corundum-type vanadium sesquioxide (R-3c, No. 167); GGA-PBEsol (remark: doubtful); volume 9.4 Å³ per atom [expt.: volume 9.91 Å³/atom (diffraction)]